First-principles data

Task: estimate the LDA result for the Sc-Ni-Zn compound Sc3Ni2Zn (P4/mmm).
Answer: atomic volume 15.3 Å³/atom

Q: What does r²SCAN+D3(BJ) give for Zr2PtS6 (P-3m1) (+2% uniaxial strain along [1-100])?
A: The atomic volume is 21.5 Å³/atom.

Task: estimate the SG4 result for the scandium zirconium magnesium nitride ScZr2MgN (P4/mmm).
Answer: atomic volume 17.9 Å³/atom

Q: What does OFR2 give for Heusler ScPd2Sn (Fm-3m)?
A: The atomic volume is 17.2 Å³/atom.
In the lab, it shows a volume of 17.19 Å³/atom (diffraction).

Task: estimate the SevenNet-l3i5 (machine-learned potential) result for ZrAg2RbKTe4 (P2).
Answer: atomic volume 36.2 Å³/atom

Task: estimate the LDA+U result for the manganese zinc sulfide MnZnS2 (P-4m2).
Answer: atomic volume 18.9 Å³/atom

Task: estimate the r²SCAN result for ZrTiTa2Mo6 (Amm2).
Answer: atomic volume 16.6 Å³/atom

Task: estimate the r²SCAN result for RaBa5As3I3 (Cm).
Answer: atomic volume 42.9 Å³/atom

Q: What does HSE give for MoRb2Cl4Br2 (I4/mmm)?
A: The atomic volume is 31.7 Å³/atom.

Task: estimate the GGA-PBEsol result for Sc6AsP2Se3 (C2/m).
Answer: atomic volume 19.1 Å³/atom

Task: estimate the SevenNet-0 (machine-learned potential) result for hexagonal tungsten silicide.
Answer: atomic volume 13.7 Å³/atom
Experimentally, WSi2 (I4/mmm) has a volume of 13.48 Å³/atom (diffraction).

Task: estimate the GGA-PBEsol result for the Nb-W compound NbW3 (Immm) (at p = 8 GPa).
Answer: atomic volume 15.6 Å³/atom

Task: estimate the PET-OMAD-S (machine-learned potential) result for the barium silver antimonide BaAgSb (P-6m2).
Answer: atomic volume 30.8 Å³/atom
Experimentally, BaAgSb (P63/mmc) has a volume of 30.99 Å³/atom (diffraction).

Task: estimate the PET-MAD-S 1.6 (machine-learned potential) result for the calcium copper silicide CaCu2Si (P6_3/mmc).
Answer: atomic volume 17.9 Å³/atom

Task: estimate the HISS result for CdCu2SiSeTe3 (Cm) (-2% [100] uniaxial strain).
Answer: atomic volume 26.3 Å³/atom

Task: estimate the WC result for the barium palladium oxide BaPdO3 (P6_3mc).
Answer: atomic volume 14.7 Å³/atom

Q: What does r²SCAN give for dimanganese nitride (P6_3/mmc) (+1.2% (0001) biaxial strain)?
A: The atomic volume is 8.7 Å³/atom.

Q: What does HSE give for the Ta-Nb compound TaNb4 (R-3m)?
A: The atomic volume is 17.9 Å³/atom.

Q: What does r²SCAN-L give for the scandium copper silicide ScCuSi (P6_3/mmc)?
A: The atomic volume is 15.9 Å³/atom.

Task: estimate the optB86b-vdW result for Ti2CSi MAX phase.
Answer: atomic volume 12.8 Å³/atom

Q: What does Stillinger-Weber (force field) give for β-gallium(III) nitride (+2.4% (110) biaxial strain)?
A: The atomic volume is 11.8 Å³/atom.
Experimentally, unstrained GaN (P63mc) has a volume of 11.52 Å³/atom (diffraction).

Q: What does r²SCAN give for the francium copper fluoride Fr2CuF5 (P4/mmm)?
A: The atomic volume is 22.5 Å³/atom.

Task: estimate the PBE0 result for GaIn3PAs3 (P3m1).
Answer: atomic volume 26.3 Å³/atom

Task: estimate the GGA-PBEsol result for cuprite (dicopper oxide) (-1.5% (111) biaxial strain).
Answer: atomic volume 12.6 Å³/atom
When unstrained Cu2O (Pn-3m) is measured, the volume is 12.96 Å³/atom (diffraction).

Task: estimate the SevenNet-0 (machine-learned potential) result for the calcium yttrium indium sulfide CaY2InS (P4/mmm).
Answer: atomic volume 28.6 Å³/atom

Task: estimate the SCAN+rVV10 result for YHf2N3 (P-3m1).
Answer: atomic volume 12.2 Å³/atom

Task: estimate the PET-OMAD-S (machine-learned potential) result for InGa4P3As2 (Imm2).
Answer: atomic volume 22.1 Å³/atom

Q: What does HSE give for In3SbTe2 (Immm)?
A: The atomic volume is 29.1 Å³/atom.

Task: estimate the GGA-PBEsol result for tungsten semicarbide (P-31m).
Answer: atomic volume 12.3 Å³/atom

Task: estimate the r²SCAN+D4 result for the indium gallium antimonide InGa2Sb3 (C2/m).
Answer: atomic volume 30.8 Å³/atom

Task: estimate the MACE-MPA-0+D3(BJ) (machine-learned potential) result for wolframite-type nickel(II) molybdate (-2% (001) biaxial strain) (remark: not the ground state).
Answer: atomic volume 10.6 Å³/atom

Task: estimate the r²SCAN result for RbNa2TeH (P4/mmm).
Answer: atomic volume 27.0 Å³/atom